Q: What does HSE06@PBE give for the (001) surface of GaCl2 (Pnna) (9.5 Å film)?
A: The computed smallest direct gap is 4.886 eV.

Q: What does PBEsol give for neutral O in an interstitial position (Oᵢ) in Al2 C1 Te1 (R3m) (64-atom supercell, elemental reference states)?
A: The formation energy is -2.59 eV.

Task: estimate the PBEsol result for Ge3 Si5 (Cm).
Answer: lattice constant a 12.96 Å, lattice constant b 3.911 Å and lattice constant c 6.762 Å

Task: estimate the PET-OMat-S (machine-learned potential) result for YSc2AlN4 (Cmmm).
Answer: elastic Debye temperature 735.4 K

Q: What does PBE give for In1 Nb6 Sn1 (Pm-3) (remark: doubtful)?
A: The density of states within about 0.4 eV of the Fermi level is 1.185 states/eV per atom.

Task: estimate the PBEsol result for substitutional P on the As site (P_{As}) in As1 Cu4 Sb1 (P4mm) (on 1 of 4 sublattice sites).
Answer: substitution energy 0.08 eV

Q: What does HSE06@PBE give for MgGeO₃ ilmenite?
A: The computed band gap is 5.38 eV.
When MgGeO3 (Pbca) is measured, the optical gap is 5.68 eV (polycrystal, 295 K, diffuse reflectance).

Task: estimate the rev-vdW-DF2 result for Pt2 Si1 (I4/mmm).
Answer: density of states within about 0.2 eV of the Fermi level 0.255 states/eV per atom and mean Fermi velocity 10.37 10⁵ m/s

Task: estimate the PBEsol result for the (001) surface of HfO2 (Pbca) (10.1 Å film).
Answer: computed band gap 3.64 eV
In experiments on bulk HfO2 (P21/c), the band gap is 5.9 eV.

Task: estimate the LDA+U result for substitutional Mn on the Zn site (Mn_{Zn}) in Mg1 O2 Zn1 (P-4m2) (on 1 of 8 sublattice sites).
Answer: computed gap between filled and empty levels 1.152 eV

Q: What does PBEsol give for the (001) face of rock-salt CaO (d_slab = 14.3 Å)?
A: The mean distance to the nearest neighbour is 2.355 Å, the distance between the film's outermost nuclei is 11.88 Å and the shortest distance between two atoms is 2.335 Å.

Task: estimate the PBEsol result for Nb1 Si6 Ta2 (C222) (remark: doubtful: it includes the strain energy of another functional's geometry).
Answer: formation energy -0.60 eV per atom